Formula & Symmetry & Method & Remark & Result & observed \\
\hline
orthorhombic Ca2 Cu1 & Pnma, #62 & r2SCAN+rVV10 & - & elastic stiffness C44 10.2 GPa; elastic stiffness C55 14.0 GPa; elastic stiffness C66 17.5 GPa & - \\
SrPd(PO4)2 & P-3 & r2SCAN & - & B0 68 GPa & - \\
orthorhombic Au3 Ca8 Pt2 & Cmmm, #65 & r2SCAN & metallic, and in good metals electrons carry most of the heat & B/G 2.85; longitudinal sound velocity vL 3.28 km/s; shear wave velocity 1.61 km/s; average speed of sound 1.80 km/s; T_Debye 179 K; lower limit of lattice thermal conductivity 0.40 W/m·K & - \\
hexagonal Fe12 P7 U2 & P-6, #174 & r2SCAN & - & U 6d orbital occupancy per atom 3.2; U 5f orbital occupancy per atom 2.9; centroid of the occupied U 5f PDOS (EF = 0) -1.04 eV; Fe 3d orbital occupancy per atom 6.9; centroid of the occupied Fe 3d PDOS (EF = 0) -2.35 eV; P 3p orbital occupancy per atom 3.6 & - \\
hexagonal Ga1 Hf3 Sb2 Ti3 & P-62m, #189 & r2SCAN & - & electric field gradient Vzz at Sb -0.21 ×10²¹ V/m²; quadrupole asymmetry parameter for antimony 0.00; size of the Sb NMR quadrupolar coupling CQ 2.80 MHz; highest NQR transition frequency for Sb 0.839 MHz & - \\
monoclinic Co1 Li2 O3 & C2/m, #12 & r2SCAN+U shifted to the HSE06 gap & - & refractive index n (λ → ∞) 2.43; high-frequency dielectric constant 5.93; real part of the complex refractive index at 589 nm 2.63; long-wavelength birefringence 0.295; refractive-index anisotropy at 589 nm 0.374; νd 8.3 & - \\
orthorhombic O2 Pt1 Rb3 & Pnnm, #58 & r2SCAN+rVV10 shifted to the HSE06 gap & - & a-axis refractive index at 589 nm 1.87; index of refraction for b-polarized light (589 nm) 1.95; refractive index along the c axis at 589 nm 1.86 & - \\
Sc4CS3 & I4/mmm & HSE06 & - & calculated VBM–CBM gap 0.0 eV & - \\
tetragonal B4 Co4 Ta1 Y1 & P4/mmm, #123 & r2SCAN & - & interband part of Im ε(ω) at a photon energy of 0.5 eV 45; interband part of Im ε(ω) at a photon energy of 0.75 eV 34; interband part of Im ε(ω) at a photon energy of 1 eV 30; interband part of Im ε(ω) at a photon energy of 1.25 eV 25; interband part of Im ε(ω) at a photon energy of 1.5 eV 20; interband part of Im ε(ω) at a photon energy of 2 eV 20 & - \\
Na5Li3Cl8 & R-3m & r2SCAN with spin–orbit coupling & - & spin splitting of the valence band 0.00 meV; VB spin-splitting coefficient α 0.00 eV Å; spin splitting ΔCB 0.00 meV; k-linear conduction-band spin-splitting coefficient 0.00 eV Å & - \\
TiRh3 & P63/mmc & r2SCAN & - & interband part of Im ε(ω) at a photon energy of 3 eV 34; interband part of Im ε(ω) at a photon energy of 5 eV 7.5 & - \\
monoclinic Bi1 Ca2 Pd6 & C2/m, #12 & r2SCAN & - & R(450 nm) 49 %; R(550 nm) 54 %; R(633 nm) 56 %; R(650 nm) 57 % & - \\
Li2CuRhF8 & Cmmm & r2SCAN+U & - & average volume per atom 11 Å^3/atom & - \\
tetragonal C8 K5 N8 Nb1 & I-4, #82 & r2SCAN & - & average volume per atom 17 Å^3/atom & volume = 17.67 Å³/atom (diffraction) \\
monoclinic Cu3 P1 S1 Se3 & Cm, #8 & r2SCAN & - & normalized first moment of the occupied S 3p projected density of states about the VBM -4.86 eV & - \\
NiZnGa & Amm2 & r2SCAN & - & R(450 nm) 40 %; R(550 nm) 40 %; R(633 nm) 53 %; R(650 nm) 54 % & - \\
trigonal Ba1 Cr2 Mg1 O8 & P-3m1, #164 & HSE06 & - & calculated minimum direct energy gap 3.99 eV; calculated E_gap with SO coupling 3.99 eV & - \\
tetragonal B5 H2 Li3 O10 & P41212, #92 & r2SCAN & - & shear modulus 39.4 GPa; Young's modulus of elasticity 101 GPa; ν 0.28; D_calc 2.33 g/cm3; incompressibility K 75.7 GPa; universal anisotropy index (5G_V/GR + KV/KR − 6) 0.15 & - \\
LaNi2SnP & P4/nmm & r2SCAN & - & elastic stiffness C11 166 GPa; elastic stiffness C12 92.4 GPa; elastic stiffness C13 76.5 GPa; elastic stiffness C33 166 GPa; elastic stiffness C66 45.0 GPa & - \\
orthorhombic H6 Ir1 Na3 & Pnma, #62 & r2SCAN & - & atomisation energy per atom including spin-orbit effects 2.83 eV per atom & - \\
tetragonal Ag2 Ba1 Ge1 Sn1 & P4/nmm, #129 & r2SCAN & - & C_abs/V of a small sphere in water (400–700 nm) 23 μm²/μm³; C_abs/V of a small sphere in water (700–1350 nm) 8.1 μm²/μm³ & - \\
monoclinic C16H13BrOS & Cc, #9 & r2SCAN+rVV10 shifted to the HSE06 gap & - & index of refraction for b-polarized light (589 nm) 1.64; RI at 589 nm (14° from the c axis) 1.96; principal refractive index at 589 nm (14° from a) 2.77 & - \\
monoclinic Ag1 K1 S2 Se1 Zr1 & P21/m, #11 & HSE06 & - & calculated VBM–CBM gap 1.1 eV & - \\
CuSnBr3 & C2/m & r2SCAN+rVV10 & - & valence-band separation Ev1 − Ev2 0.00 eV & - \\